First-principles data

Crystal	Space group	Case	experimental value	Theory	Remark	Result
Ti₃CN₂	P3̄m1	(0001) biaxial strain, ε = +1%	-	GFN1-xTB (tight binding)	without LO-TO splitting	maximum zone-center phonon frequency (no LO-TO splitting) 491 cm⁻¹
gallium nitride (GaN)	-	(0001) biaxial strain, ε = -1%	unstrained GaN (P63mc): volume 11.52 Å³/atom (diffraction)	Stillinger-Weber (force field)	-	atomic volume 11 Å^3/atom
ordered VSSe₀.₅Te₀.₅	P3m1	-	-	rev-vdW-DF2	-	near-Fermi-level density of states (DOS, window half-width ≈ 0.2 eV) 0.545 states/eV per atom; spin polarization P close to the Fermi level -25.85 %; largest local spin magnetic moment μ_spin 0.737 μ_B
Ga₄Al₂N₅As	P3m1	-	-	PBE	-	atomic volume 14 Å^3/atom
intermetallic NiCuSn₈	C222	-	-	vdW-DF-cx	-	atomic volume 24 Å^3/atom
vacancy-ordered double perovskite Cs2SnCl6	Fm-3m	-	volume 30.97 Å³/atom (diffraction)	PET-OMAD-S+D3(BJ) (machine-learned potential)	-	atomic volume 28 Å^3/atom
Ni	-	-	volume 10.94 Å³/atom (293 K, diffraction)	LDA	-	atomic volume 10 Å^3/atom
chromium titanium niobium nitride (CrTiNbN₃)	P3̄m1	-	-	HSE06	-	theoretical band-gap energy 0.0 eV
ordered MgCdPBr₀.₅Cl₀.₅	C2	-	-	PBE	-	atomic volume 29 Å^3/atom
In₃PAs₂	P3m1	-	-	MACE-MPA-0 (machine-learned potential)	-	atomic volume 29 Å^3/atom
intermetallic Zr₂Cd	I4/mmm	-	-	r2SCAN	-	near-Fermi-level density of states (DOS, window half-width ≈ 0.2 eV) 0.790 states/eV per atom; average Fermi velocity 3.588 10⁵ m/s
cubic diamond (C)	-	[110] axis strained by -1.5%, remaining dimensions unchanged	-	r2SCAN	-	average nearest-neighbor distance ⟨d_NN⟩ 1.527 Å; shortest C nearest-neighbour distance 1.527 Å; d_max from C to its first coordination shell 1.541 Å
TaAs2	I4/mmm	-	-	PBE	-	bulk modulus B_0 143 GPa
ordered Ga₀.₅Al₀.₅P	R3m	(0001) biaxial strain, ε = -3%	-	LDA	-	atomic volume 19 Å^3/atom
Ba2ZrTiO6	P4/mmm	-	-	PBEsol	-	atomic volume 14 Å^3/atom
tungsten niobium carbide (WNb₂C₃)	P3̄m1	5 GPa	-	CHGNet 0.3.0 (machine-learned potential)	-	atomic volume 11 Å^3/atom